Task: estimate the r2SCAN result for Nb3Mo2 (I4/mmm) (remark: metallic, and in good metals electrons carry most of the heat).
Answer: Wiedemann–Franz electronic thermal conductivity at 300 K 110 W/(m·K), bulk-to-shear modulus ratio 3.33, P-wave velocity VP 5.68 km/s, speed of sound (transverse waves) 2.63 km/s, average speed of sound 2.96 km/s, TD 344 K and minimum lattice thermal conductivity 0.92 W/(m·K)
Experimentally, Nb0.6Mo0.4 (alloy, Im-3m) has a Debye temperature of 340 K (calorimetric, low-temperature specific heat).

Task: estimate the r2SCAN result for Y3Ag2In intermetallic (P4/mmm) (remark: metallic, and in good metals electrons carry most of the heat).
Answer: Wiedemann–Franz electronic thermal conductivity at 300 K 19 W/(m·K), bulk-to-shear modulus ratio 2.26, P-wave velocity VP 4.05 km/s, speed of sound (transverse waves) 2.14 km/s, average speed of sound 2.39 km/s, TD 244 K and minimum lattice thermal conductivity 0.55 W/(m·K)

Q: What does r2SCAN give for the magnesium boride Mg2B (R-3m) (remark: metallic, and in good metals electrons carry most of the heat)?
A: The Wiedemann–Franz electronic thermal conductivity at 300 K is 110 W/(m·K), the bulk-to-shear modulus ratio is 1.48, the P-wave velocity VP is 7.92 km/s, the speed of sound (transverse waves) is 4.72 km/s, the average speed of sound is 5.23 km/s, the TD is 620 K and the minimum lattice thermal conductivity is 1.5 W/(m·K).

Task: estimate the r2SCAN result for DyAl (Pm-3m) (remark: metallic, and in good metals electrons carry most of the heat).
Answer: κe at 300 K (Wiedemann–Franz, PBEsol) 33 W/(m·K), bulk-to-shear modulus ratio 1.77, P-wave velocity VP 4.19 km/s, speed of sound (transverse waves) 2.38 km/s, average speed of sound 2.64 km/s, TD 277 K and minimum lattice thermal conductivity 0.62 W/(m·K)

Task: estimate the r²SCAN+rVV10 result for Ta2VSe2S4 (R3m) (remark: metallic, and in good metals electrons carry most of the heat).
Answer: κe at 300 K (Wiedemann–Franz, PBEsol) 4.1 W/(m·K), bulk-to-shear modulus ratio 1.76, P-wave velocity VP 3.71 km/s, speed of sound (transverse waves) 2.11 km/s, average speed of sound 2.34 km/s, TD 257 K and minimum lattice thermal conductivity 0.60 W/(m·K)

Q: What does r2SCAN give for NiAs-type NbS (remark: metallic, and in good metals electrons carry most of the heat)?
A: The κe at 300 K (Wiedemann–Franz, PBEsol) is 21 W/(m·K), the bulk-to-shear modulus ratio is 1.82, the P-wave velocity VP is 6.99 km/s, the speed of sound (transverse waves) is 3.94 km/s, the average speed of sound is 4.38 km/s, the TD is 522 K and the minimum lattice thermal conductivity is 1.3 W/(m·K).

Q: What does r2SCAN give for ordered ScMg0.5Zn0.5 (P4/mmm) (remark: metallic, and in good metals electrons carry most of the heat)?
A: The Wiedemann–Franz electronic thermal conductivity at 300 K is 18 W/(m·K), the bulk-to-shear modulus ratio is 1.86, the P-wave velocity VP is 5.46 km/s, the speed of sound (transverse waves) is 3.05 km/s, the average speed of sound is 3.40 km/s, the TD is 367 K and the minimum lattice thermal conductivity is 0.85 W/(m·K).

Q: What does r2SCAN give for the yttrium ruthenium rhodium boride YRu2RhB2 (Cmmm) (remark: metallic, and in good metals electrons carry most of the heat)?
A: The Wiedemann–Franz electronic thermal conductivity at 300 K is 22 W/(m·K), the bulk-to-shear modulus ratio is 1.95, the P-wave velocity VP is 6.65 km/s, the speed of sound (transverse waves) is 3.67 km/s, the average speed of sound is 4.09 km/s, the TD is 517 K and the minimum lattice thermal conductivity is 1.4 W/(m·K).

Q: What does r2SCAN give for Hf2V3Co intermetallic (R-3m) (remark: metallic, and in good metals electrons carry most of the heat)?
A: The Wiedemann–Franz electronic thermal conductivity at 300 K is 21 W/(m·K), the bulk-to-shear modulus ratio is 2.55, the P-wave velocity VP is 5.11 km/s, the speed of sound (transverse waves) is 2.59 km/s, the average speed of sound is 2.91 km/s, the TD is 348 K and the minimum lattice thermal conductivity is 0.92 W/(m·K).

Task: estimate the r2SCAN result for the terbium nickel silicide Tb2Ni3Si5 (Ibam) (remark: metallic, and in good metals electrons carry most of the heat).
Answer: Wiedemann–Franz electronic thermal conductivity at 300 K 32 W/(m·K), bulk-to-shear modulus ratio 1.68, P-wave velocity VP 6.06 km/s, speed of sound (transverse waves) 3.49 km/s, average speed of sound 3.87 km/s, TD 469 K and minimum lattice thermal conductivity 1.2 W/(m·K)

Q: What does r2SCAN give for La3Mg3Pt2Cu (P-62m) (remark: metallic, and in good metals electrons carry most of the heat)?
A: The Wiedemann–Franz electronic thermal conductivity at 300 K is 16 W/(m·K), the bulk-to-shear modulus ratio is 2.59, the P-wave velocity VP is 3.73 km/s, the speed of sound (transverse waves) is 1.88 km/s, the average speed of sound is 2.11 km/s, the TD is 219 K and the minimum lattice thermal conductivity is 0.51 W/(m·K).

Q: What does r2SCAN give for TmCuAl (P-62m) (remark: metallic, and in good metals electrons carry most of the heat)?
A: The Wiedemann–Franz electronic thermal conductivity at 300 K is 27 W/(m·K), the bulk-to-shear modulus ratio is 2.00, the P-wave velocity VP is 4.47 km/s, the speed of sound (transverse waves) is 2.45 km/s, the average speed of sound is 2.73 km/s, the TD is 309 K and the minimum lattice thermal conductivity is 0.75 W/(m·K).